crystal; space group; system; theory; remark; result; experiment
Ti-Mn-Ga compound TiMnGa2; Cmmm; +2.25% biaxial strain in the (001) plane; DFT (PBEsol); doubtful; E_strain 7.697 meV per atom; -
NaCdP; P63mc; -; DFT (PBEsol); -; wavenumber of the lowest-lying optical phonon at the Brillouin zone centre (negative if imaginary) 26.55 cm-1; -
YSc2N3 (yttrium scandium nitride); P-3m1; -0.5% biaxial strain in the (0001) plane; DFT (PBEsol); -; "electronic density of states near the Fermi level (within about 0.4 eV) 0.043 states/eV per atom; E_strain 0.913 meV per atom; avg. in-plane stress (+ = tension) -2.230 GPa"; -
Ti4Se4TeS3; -; two-dimensional crystal; DFT (PBE); -; formation energy from the elements -1.19 eV/atom; -
LiGaSTe; R3m; -; HSE06@PBE; -; computed electronic band gap 2.24 eV; -
Zr2InSi (zirconium indium silicide); P6_3/mmc; -; MACE-MPA-0 (machine-learned potential); -; V/N 22.4 Å^3/atom; -
Co-Ir compound Co2Ir; I4/mmm; -; DFT (PBEsol); -; V/N 11.8 Å^3/atom; -
Cu5NiO8 (copper nickel oxide); R-3m; -; DFT (PBEsol); -; "electronic density of states near the Fermi level (within about 0.4 eV) 0.916 states/eV per atom; largest atomic spin magnetic moment 0.000 μB"; -
OsPAs; Pmn2_1; -; r2SCAN meta-GGA; doubtful; "one-third of the trace of the high-frequency dielectric tensor 17.37; n_avg (long-wavelength limit, mean over directions) 4.168"; -
Mg2TlAlBr8 (magnesium thallium aluminum bromide); Cmmm; -; DFT (PBEsol); -; directionally averaged hole effective mass (harmonic mean) 0.509 m₀; -
berndtite (tin(IV) sulfide); P-3m1; +3% biaxial strain in the (0001) plane; PBEsol+D3(BJ); -; computed electronic band gap 0.47 eV; unstrained SnS2 (P-3m1): band gap 2.34 eV (indirect absorption edge at 5-300 K)
TeBr2; P42/mnm; -; PBEsol+D3(BJ); -; electron band mass 0.40 m₀; -
Mg2CrO4 (magnesium chromium oxide); I4/mmm; -; DFT (PBE); -; V/N 10.6 Å^3/atom; -
NaNb4O5F; P4/mmm; +2% biaxial strain in the (001) plane; PET-OMAD-S (machine-learned potential); -; "E_strain 13.24 meV per atom; avg. in-plane stress (+ = tension) 7.917 GPa"; -
PbSc2ZrO6; R32; -; DFT (PBEsol); -; computed electronic band gap 2.33 eV; -
CdZnAl4O8; F-43m; -; DFT (PBEsol); -; electron band mass 0.32 m₀; -